Calculated properties

Compound	Space group	Theory	Volume [Å³ per atom]	experiment
Mg2CdZn3O6	Cm	PBE	13.0	-
AlAs	-	GFN1-xTB (tight binding)	21.7	volume = 22.67 Å³/atom (diffraction)
YTaO4	P2/c	LDA	11.7	volume = 12.22 Å³/atom (diffraction)
GaAlO$_3$	Cm	SevenNet-l3i5 (machine-learned potential)	10.3	-
AlIn$_2$As$_3$	I$\bar{4}$m2	PBE	27.4	-
Ni$_5$CoFePt	Immm	PBEsol	11.2	-
bcc Ba	-	PBEsol	58.3	volume = 62.50 Å³/atom (5 K, diffraction)
LiGe$_2$N$_3$	Cmc2$_1$	r2SCAN	11.2	-
Ga$_2$AlIn$_3$P$_3$As$_3$	P31m	PBE	25.0	-
Al$_3$Ga$_2$ScN$_6$	C2/m	r2SCAN+rVV10	9.1	-
Ga$_2$In$_2$S$_2$TeSe	P31m	PBE+D3(BJ)	26.7	-
InScAl2O6	P21/c	r2SCAN+rVV10	10.8	-